Simulation summary

In the lab, ZnTe (P63mc) shows a band gap of 2.3 eV (nanostructure, micro-photoluminescence of single nanowires at room temperature). With hybrid DFT (HSE06), we obtain for wurtzite zinc telluride [P6_3mc] (-1.5% biaxial strain in the (11-20) plane) a calculated band-gap energy of 2.25 eV.
With DFT (PBEsol), we obtain for OsCuO3 [R-3] a calculated band-gap energy of 0.00 eV.